First-principles data

| crystal | space group | system | method | remark | result | experiment |
|---|---|---|---|---|---|---|
| InB3SbAs3 | Pm | - | GGA-PBEsol | - | N(E) within ~0.2 eV of EF 0.064 states/eV per atom | - |
| ZrWO4 | Pc | - | GGA-PBEsol | - | formation energy -2.6 eV per atom | - |
| BaRuRhP2 | I-4m2 | - | GGA-PBEsol | - | lowest zone-centre optic mode frequency (negative when imaginary) 79.98 1/cm; ρab (phonon-limited, 300 K) 26.35 μΩ-cm; 300 K lattice-scattering resistivity along c 65.23 μΩ-cm; EPC constant λ 0.367; electron mean free path at 300 K 6.586 nm | - |
| Sc2TiInN | P4/mmm | - | optPBE-vdW | - | mean atomic volume 17 Å^3/atom | - |
| Cd3Zn3S2Te4 | P3m1 | - | r²SCAN | without LO-TO splitting | maximum zone-center phonon frequency (no LO-TO splitting) 313 1/cm | - |
| beryllium telluride | P-3m1 | - | r2SCAN+D3(BJ) | - | mean atomic volume 23 Å^3/atom | - |
| AgPSe | Pnma | - | SOGGA | - | mean atomic volume 22 Å^3/atom | - |
| Ga2AlB2As5 | R3m | - | PET-OMat-S (machine-learned potential) | - | mean atomic volume 20 Å^3/atom | - |
| AgCu2SbTe4 | I-42m | under biaxial strain of -1.5% in the (110) plane | MACE-MPA-0 (machine-learned potential) | without LO-TO splitting | maximum zone-center phonon frequency (no LO-TO splitting) 162 1/cm | - |
| Sc2BiAsO6 | R3m | - | DSH | - | theoretical direct gap Eg,dir 6.043 eV | - |
| Sn2SiS2Se4 | P3m1 | - | HSE06+D3 | - | lattice parameter a 3.633 Å; unit-cell edge length c 18.74 Å; ρ 5.004 g cm⁻³; ⟨dNN⟩ 2.563 Å; distance from sulfur to the closest atom in its first coordination shell 2.425 Å; longest S–X distance (X = first-shell neighbor) 2.559 Å | - |
| Li2MnSnSe4 | I-4 | - | BLYP | - | magnetic moment per atom 0.0 μ_B/atom | - |
| ScNi4Pb | Cmmm | - | HSE03 | without LO-TO splitting | maximum zone-center phonon frequency (no LO-TO splitting) 324 1/cm | - |
| ZrTaIr2 | Pm | - | GGA-PBEsol | - | formation energy -0.7 eV per atom | - |
| SrAuPdSi2 | I-4m2 | - | GGA-PBEsol | - | elastic stiffness constant C33 172.7 GPa; elastic stiffness constant C44 58.47 GPa; free-carrier plasma energy averaged over all directions 5.290 eV; bare in-plane plasma frequency ωp,ab 5.026 eV; intraband plasma energy for polarisation parallel to the c axis 5.784 eV; ρ × λ (directional average) 12.62 10⁻¹⁶ Ω m² | - |
| FeTaF6 | Fm-3m | - | r²SCAN | - | magnetic moment per atom 0.4 μ_B/atom | - |
| Y3Lu3Ru4In2 | I4/mmm | - | GGA-PBEsol | - | longitudinal acoustic velocity (polycrystalline average) 4.081 km/s; aggregate shear-wave velocity VS 2.198 km/s; elastic Debye temperature θD 266.7 K | - |
| Ti4P5 | I4/m | - | GGA-PBEsol | - | N(E) within ~0.2 eV of EF 0.410 states/eV per atom; Voigt–Reuss–Hill shear modulus 64.87 GPa; isotropic Young's modulus in the Voigt–Reuss–Hill (VRH) scheme 162.6 GPa; elastic stiffness constant C11 221.5 GPa; elastic stiffness constant C12 57.24 GPa; elastic stiffness constant C13 36.65 GPa | - |
| WRu2Ga | Fm-3m | - | revTPSS | - | mean atomic volume 14 Å^3/atom | - |
| SrPdP | I41md | - | HSE12 | - | incompressibility 82 GPa | - |
| Cu2Al2Se3S | C2 | - | GGA-PBEsol | - | formation energy -0.7 eV per atom | - |
| ramsdellite TiO2 | Pnma | -1.2% biaxial strain in the (100) plane | HSE | - | theoretical direct gap Eg,dir 4.314 eV; elastic strain energy 2.619 meV atom⁻¹; average in-plane stress (tensile positive) -3.102 GPa | unstrained TiO2 (anatase, I41/amd): smallest direct gap = 3.5 eV |
| PbB2SnO6 | R-3 | +3% uniaxial strain along [0001] | LDA | - | average high-frequency dielectric constant 3.975; orientationally averaged refractive index in the long-wavelength limit 1.994; birefringence Δn (ne − no) -0.079 | - |
| Zr2Pt2GaAl | P-6m2 | - | r²SCAN | - | formation energy -1.0 eV per atom | - |
| AlBN2 | P-4m2 | pressurized to 7.5 GPa | LDA | - | theoretical band gap 2.4 eV | - |
| SrLiAs | P63/mmc | - | r²SCAN | without LO-TO splitting | maximum zone-center phonon frequency (no LO-TO splitting) 387 1/cm | - |
| Cd3ZnSe4 | Amm2 | - | HSE | - | theoretical direct gap Eg,dir 1.564 eV | - |
| ordered Sn0.25Si0.75 | R3m | - | r²SCAN | - | mean atomic volume 24 Å^3/atom | - |
| B3 zinc oxide | - | uniaxial ε_[110] = -2.4%, ε⊥ = 0 | optB86b-vdW | - | theoretical direct gap Eg,dir 0.669 eV | unstrained ZnO (zinc blende, F-43m): band gap = 3.27 eV |
| ordered Sn0.375Ge0.25Si0.375 | P3m1 | - | GGA-PBEsol | - | incompressibility 59 GPa | - |
| wadsleyite (magnesium orthosilicate) | Imma | - | r2SCAN+D3(BJ) | - | mean atomic volume 9 Å^3/atom | volume = 9.61 Å³/atom (diffraction) |
| K2HgSe | Fm-3m | - | GW (G0W0@HSE06) | - | theoretical direct gap Eg,dir 2.740 eV | - |